formula  space group  case  functional  remark  result  measured
MgScAlHfO6  R3  on the lattice of MgAlGaHfO6  PBEsol  -  elastic constant C33 296.2 GPa; elastic constant C44 99.66 GPa; Poisson's ratio (Hill average) 0.312; longitudinal speed of sound in a polycrystal 7.705 km/s; transverse speed of sound in a polycrystal 4.027 km/s; elastic Debye temperature 620.3 K  -
CaIrAl4Si2  P4/mmm  +3.6% shear strain between [100] and [001]  LDA  -  calculated band gap 0.00 eV  -
C10H2CuF12O4  P-1  at 3 GPa  r2SCAN+D3(BJ)  -  volume 9.9 Å³/atom  C10H2CuF12O4 (P-1) at ambient pressure: volume 12.02 Å³/atom (100 K, diffraction)
Al5As4Sb  I-4, No. 82  -  GFN1-xTB (tight binding)  -  shear modulus (Hill average) 25.99 GPa; Young's modulus (Hill average) 69.18 GPa; elastic constant C11 96.79 GPa; elastic constant C12 50.29 GPa; elastic constant C13 57.45 GPa; elastic constant C33 89.27 GPa  -
C6H10N22O4  P-1  at 1.5 GPa  r2SCAN+D3(BJ)  without LO-TO splitting  highest zone-center phonon frequency 3582 cm-1  C6H10N22O4 (P-1) at ambient pressure: highest zone-centre phonon 3417 cm⁻¹ (infrared)
AuCl3 (gold trichloride)  P21/c, No. 14  (001) biaxial strain, ε = -0.5%  HSE06+D3  -  longest distance from Au to its first shell of neighbours 2.346 Å  -
SnSiNi6Ge4  P6/mmm, No. 191  -  WC  doubtful  density of states within about 0.4 eV of the Fermi level 0.579 states/eV per atom  -
CuAl2AsSe2  I-4m2, No. 119  -  PET-MAD-S 1.6 (machine-learned potential)  -  elastic constant C44 42.35 GPa; Poisson's ratio (Hill average) 0.292; longitudinal speed of sound in a polycrystal 4.994 km/s; transverse speed of sound in a polycrystal 2.705 km/s; elastic Debye temperature 320.5 K  -
Cu2FeAlO4  P312, No. 149  -  GAM  doubtful: it includes the strain energy of another functional's geometry  energy relative to the P-3m1 order -88.92 meV/atom  -
Cu6Al  R-3, No. 148  -  MS-PBEl  doubtful: it includes the strain energy of another functional's geometry  formation energy -0.06 eV/atom  -
ZnIn2SnP4  Amm2, No. 38  -  r2SCAN  -  energy relative to the I-42m order 28.18 meV/atom  -
NiCoPd3Al  P-6m2, No. 187  with the lattice vectors of NiAuPd3Al  r2SCAN  -  net magnetic moment 0.47 μB/atom  -
rhombohedral Lu6MoO12  -  -  PBEsol  -  shear modulus (Hill average) 68.75 GPa; Young's modulus (Hill average) 180.4 GPa; elastic constant C11 246.0 GPa; elastic constant C12 132.5 GPa; elastic constant C13 100.1 GPa  -
YAu  Cmcm  -  HSE06  -  calculated band gap 0.00 eV  -
Zn4Cu3  I4/mmm  +1.5% uniaxial strain along [110]  r2SCAN  -  mean transverse strain -0.375 %  -
Mg5BeNiO8  Immm, No. 71  -  HSE06  -  calculated band gap 3.25 eV  -